DFT results

Calculations on tetragonal ordered Mg<sub>0.5</sub>Cd<sub>0.5</sub>S in I-42d, no. 122 with HSEsol (remark: without LO-TO splitting) yield a highest-frequency Γ mode without LO–TO splitting of 353 1/cm.
With HSE06, we obtain for monoclinic As<sub>4</sub>Fe in C2/m, no. 12 a calculated band-gap energy of 0.68 eV.
With HSE06, we obtain for rhombohedral B<sub>2</sub>Na<sub>2</sub>O<sub>6</sub>Pb in R-3, no. 148 a calculated lowest direct bandgap of 3.86 eV.
With HSE06, we obtain for Ba4PtO6 in R-3c a calculated lowest direct bandgap of 3.54 eV.
Calculations on rhombohedral BNaO<sub>2</sub> in R-3c, no. 167 with r²SCAN yield a ρ of 2.54 g/cm³, an E<sub>compound</sub> − E<sub>competing</sub> phases of -27 meV per atom and a crystal binding energy relative to isolated atoms of 5.67 eV/atom. Experimentally, it has a density of 2464 kg/m³, or 2.464 g/cm³ (298 K).
With r²SCAN, we obtain for monoclinic Mo<sub>2</sub>VW<sub>2</sub> in C2/m, no. 12 a magnetic moment of 0.00 μ_B/atom.
With r2SCAN+U, we obtain for monoclinic CeK<sub>2</sub>MnO<sub>4</sub> in P2/c, no. 13 (temperature: 300) (remark: without scattering by spins) a phonon thermal conductivity κ<sub>ph</sub> in the direction where it is highest, from the Boltzmann equation with r2SCAN+U at room temperature of 1.94 W/(m·K), an average κ<sub>L</sub> at room temperature without isotope scattering (r2SCAN+U, phonon BTE) of 1.72 W/(m·K), a κ<sub>ph</sub>,a (300 K, r2SCAN+U BTE) of 1.70 W/(m·K), a b-axis lattice thermal conductivity κ<sub>l</sub> at room temperature from Boltzmann transport theory at the r²SCAN+U level of 1.54 W/(m·K) and a lattice thermal conductivity along the c axis at room temperature (BTE, r2SCAN+U) of 1.94 W/(m·K).
With r2SCAN+rVV10, we obtain for inverse spinel Zn2SnO4 in Imma a κ<sub>ph</sub>,a (300 K, r2SCAN BTE) of 13.38 W/(m·K), a lattice thermal conductivity along the b axis at room temperature (BTE, r2SCAN) of 16.35 W/(m·K), a lattice thermal conductivity κ<sub>L</sub> in the c direction at room temperature from the phonon BTE with the r2SCAN functional of 12.54 W/(m·K), a phonon MFP at 50% of cumulative κ<sub>L</sub> at room temperature from the Boltzmann transport equation with r2SCAN of 155.7 nm, an isotropic average of the lattice thermal conductivity tensor at room temperature without isotopic disorder (phonon Boltzmann equation, r2SCAN meta-GGA) of 14.38 W/(m·K) and a four-phonon scattering fraction for heat-carrying modes at room temperature from the Boltzmann transport equation with r2SCAN of 6.0 %.
Calculations on SrZr5O11 in P21/c with r2SCANh yield a magnetic moment of 0.00 μ_B/atom.
With r2SCAN, of the electrons alone, at long wavelengths, we obtain for monoclinic Be<sub>2</sub>O<sub>5</sub>Sr<sub>3</sub> in P2<sub>1</sub>/c, no. 14 a birefringence magnitude of 0.013 and a refr. index of 1.782.
Calculations on Mg2TeSe in P-4m2 with r2SCAN+rVV10 yield a ρ of 3.59 g/cm³, an E<sub>compound</sub> − E<sub>competing</sub> phases of 32 meV per atom and a crystal binding energy relative to isolated atoms of 3.43 eV/atom.
With Boltzmann equation in the hybrid HSE06, we obtain for chalcopyrite GeP<sub>2</sub>Zn an off-diagonal share of the lattice thermal conductivity at room temperature in an HSE06 BTE calculation of 0.45 %, an anisotropy factor κ<sub>lat</sub>(max)/κ<sub>lat</sub>(min) at room temperature from the BTE with the HSE06 hybrid functional of 1.05, a smallest principal value of the HSE06 BTE lattice thermal conductivity tensor at room temperature of 40.09 W/(m·K), an average phonon linewidth-to-frequency ratio at room temperature from the Boltzmann transport equation with HSE06 of 0.73 % and an average lattice thermal conductivity at room temperature (HSE06) of 40.7 W/(m·K). Experimentally, GeP2Zn (I-42d) has a thermal conductivity of 0.35 W/(cm K) (chalcopyrite, single crystal).
With r²SCAN, we obtain for Cd2SeS in R3m a ρ of 5.15 g/cm³, an E<sub>compound</sub> − E<sub>competing</sub> phases of 9 meV per atom and a crystal binding energy relative to isolated atoms of 2.68 eV/atom.
With Boltzmann equation in r2SCAN+U, we obtain for monoclinic MnO<sub>8</sub>Ta<sub>2</sub>Zn<sub>2</sub> in C2/c, no. 15 (remark: without scattering by spins) a lattice thermal conductivity anisotropy κ<sub>max</sub>/κ<sub>min</sub> at room temperature (r2SCAN+U, BTE) of 1.70, a lattice thermal conductivity along the least conductive direction at room temperature (BTE, r2SCAN+U) of 3.14 W/(m·K) and a r2SCAN+U direction-averaged lattice thermal conductivity κ<sub>L</sub> at room temperature of 4.06 W/(m·K).
Calculations on hexagonal KO<sub>2</sub>Tl in P6<sub>3</sub>/mmc, no. 194 with r²SCAN yield an E<sub>f</sub> of -1.18 eV/atom.
Calculations on the (10-2) surface plane of monoclinic BaCuSiTe<sub>3</sub> in Pc, no. 7 with r²SCAN yield a surface energy σ of 0.33 J/m2.
With r²SCAN, we obtain for the (001) surface plane of α-CrO<sub>4</sub>Sr<sub>2</sub> in I4/mmm, no. 139 an E<sub>vac</sub> − E<sub>F</sub> of 3.04 eV.
With PBEsol, we obtain for Ni in Fm-3m a maximum on-site magnetic moment of 0.67 μB, a magnetization of 0.71 T, a magnitude of the spin polarisation P at the Fermi energy of 80 % and an energy gain of the FM state over the most stable alternative spin configuration of 55 meV per magnetic atom. Experimentally, Ni (Fm-3m) has an ordered moment of 0.62 μB (for Ni, neutron scattering) and a saturation magnetisation of 0.609 T (300 K).
With r2SCAN+U, we obtain for monoclinic AlO<sub>4</sub>W in C2/m, no. 12 a κ<sub>ph</sub>,a (300 K, r2SCAN+U BTE) of 25.28 W/(m·K), a b-axis lattice thermal conductivity κ<sub>l</sub> at room temperature from Boltzmann transport theory at the r²SCAN+U level of 44.26 W/(m·K), a lattice thermal conductivity along the c axis at room temperature (BTE, r2SCAN+U) of 26.72 W/(m·K), a phonon thermal conductivity κ<sub>ph</sub> in the direction where it is highest, from the Boltzmann equation with r2SCAN+U at room temperature of 44.26 W/(m·K), a Λ<sub>50</sub> (r2SCAN+U phonon BTE, 300 K) of 70.9 nm and an average κ<sub>L</sub> at room temperature without isotope scattering (r2SCAN+U, phonon BTE) of 32.60 W/(m·K).
Calculations on Li2EuSiTe4 in I-42m with r²SCAN yield a magnetic moment of 0.00 μ_B/atom.
Calculations on K2TeO3 in P-3 with TASK yield a calculated direct–fundamental bandgap difference (TASK) of 0.20 eV.
Calculations on cubic CrIn<sub>3</sub>O<sub>6</sub> in Ia-3, no. 206 (gap: own, wavelength: 589, thickness: 500) with r2SCAN+U with independent particles and r2SCAN+U's gap yield a difference in optical absorption threshold between polarizations of 0.00 eV, an absorption coefficient at 589 nm of 0.00 per μm, a theoretical maximum solar cell efficiency for a film 500 nm thick of 4.4 % and an ion-clamped dielectric constant within the independent-particle approximation (IPA) of 4.54.
Calculations on monoclinic CoIn<sub>2</sub>Si<sub>2</sub> in C2/m, no. 12 with r²SCAN yield a ρ of 6.60 g/cm³, an E<sub>compound</sub> − E<sub>competing</sub> phases of 353 meV per atom, a crystal binding energy relative to isolated atoms of 3.66 eV/atom and a DOS at E<sub>F</sub> of 0.48 per eV per atom.
With r2SCAN+rVV10 with the gap of G0W0@r2SCAN, with independent particles, we obtain for monoclinic Ag<sub>2</sub>CdGeSeTe<sub>3</sub> in Cm, no. 8 (gap: G0W0, wavelength: 248, period: 100, width: 30, height: 150) a film refractive index at 248 nm of 2.42 and an imaginary refractive index k of the film at 248 nm of 1.81.
With r²SCAN, we obtain for rhombohedral BiPb<sub>4</sub> in R-3m, no. 166 a mean atomic volume of 31.4 Å³ per atom.
Calculations on tetragonal AgIn<sub>3</sub>Sb<sub>2</sub>Te<sub>2</sub> in P-4m2, no. 115 with HSE06 (remark: k-mesh untested) yield a HSE06 lattice thermal conductivity in the a direction at room temperature from the phonon BTE of 3.86 W/(m·K), a κ<sub>lat</sub> along the b axis at room temperature from the phonon Boltzmann equation in HSE06 of 3.86 W/(m·K), a lattice thermal conductivity along the c axis at room temperature (BTE, HSE06) of 2.37 W/(m·K), a directionally averaged lattice thermal conductivity κ<sub>L</sub> of the isotopically pure crystal at room temperature from the HSE06 phonon BTE of 3.38 W/(m·K) and a lattice contribution to the thermal conductivity at room temperature, maximum over all directions (Boltzmann transport, HSE06) of 3.86 W/(m·K).
With r2SCAN+rVV10, we obtain for monoclinic AlGaSnTe in Cc, no. 9 a calculated band-gap energy of 0.89 eV.
Calculations on the (130) surface plane of orthorhombic Li<sub>4</sub>Pt<sub>3</sub>Zn<sub>2</sub> in Cccm, no. 66 with r2SCAN+rVV10 yield a surface energy σ of 1.08 J/m2.
Calculations on V12CuGe3 in Pmmm with r²SCAN yield a magnetic moment of 0.00 μ_B/atom.
With rev-vdW-DF2, we obtain for triclinic AuBr<sub>2</sub>S<sub>2</sub>Se<sub>4</sub> in P-1, no. 2 a mean atomic volume of 25.7 Å³ per atom.
With r2SCAN+rVV10, we obtain for the (01-18) surface of Sr2N in R-3m a surface energy σ of 0.69 J/m2.
Calculations on orthorhombic Cl<sub>4</sub>Na<sub>2</sub>Sr in Cmcm, no. 63 with HSE06 yield a calculated band-gap energy of 6.39 eV.